Computed values

r2SCAN meta-GGA gives BaZr4Tc3Bi (P4/nmm) an enthalpy of formation of -0.54 eV atom⁻¹.
r2SCAN meta-GGA gives WC-type MoN (P-6m2) a V/N of 10.1 Å3/atom. In the lab, MoN (P63mc) shows a volume of 10.01 Å³/atom (diffraction).
r2SCAN meta-GGA gives KLaO5Te (Pnma) a mass per unit volume of 5.75 g/cm^3 and a cohesion energy of 4.81 eV atom⁻¹.
r2SCAN meta-GGA predicts that Ba7O9 (P-1) has a magnetization M of 0.00 μB/atom.